{"formula": "rock-salt lithium bromide", "lab value": "volume = 20.81 Å³/atom (diffraction)", "xc": "DFT-PBEsol", "volume [Å³ per atom]": 19.8}
{"formula": "Ba2YInTe5", "sg": "Cmc21", "lab value": "volume = 35.49 Å³/atom (153 K, diffraction)", "xc": "r²SCAN+D3", "volume [Å³ per atom]": 36.3}
{"formula": "CrP4", "sg": "C2/c", "xc": "revTPSS", "volume [Å³ per atom]": 14.6}
{"formula": "HfPtSn", "sg": "F-43m", "lab value": "volume = 20.94 Å³/atom (diffraction)", "xc": "r²SCAN+D4", "volume [Å³ per atom]": 21.1}
{"formula": "Re2P", "sg": "Pnma, orthorhombic", "lab value": "volume = 13.62 Å³/atom (diffraction)", "xc": "vdW-DF3-opt2", "volume [Å³ per atom]": 13.7}
{"formula": "rock-salt TmAs", "sg": "Fm-3m", "lab value": "volume = 23.28 Å³/atom (diffraction)", "xc": "rev-vdW-DF2", "volume [Å³ per atom]": 23.1}
{"formula": "claudetite (As2O3)", "sg": "P21/c", "lab value": "volume = 15.41 Å³/atom (diffraction)", "xc": "SCAN", "volume [Å³ per atom]": 16.0}
{"formula": "alpha-bismuth ferrite", "lab value": "volume = 12.48 Å³/atom (diffraction)", "xc": "DFT (LDA)", "volume [Å³ per atom]": 11.6}
{"formula": "Cu2MnIn", "sg": "Fm-3m", "lab value": "volume = 15.02 Å³/atom (diffraction)", "xc": "DFT-PBE", "volume [Å³ per atom]": 14.9}
{"formula": "LuIr2", "sg": "Fd-3m", "lab value": "volume = 17.18 Å³/atom (diffraction)", "xc": "DFT-PBE", "volume [Å³ per atom]": 17.7}
{"formula": "fluorapatite (calcium fluoride phosphate)", "lab value": "volume = 12.52 Å³/atom (diffraction)", "xc": "DFT-r2SCAN", "volume [Å³ per atom]": 12.4}
{"formula": "Ag2MoO4", "sg": "Fd-3m", "lab value": "volume = 14.45 Å³/atom (298 K, diffraction)", "xc": "LAK", "volume [Å³ per atom]": 15.0}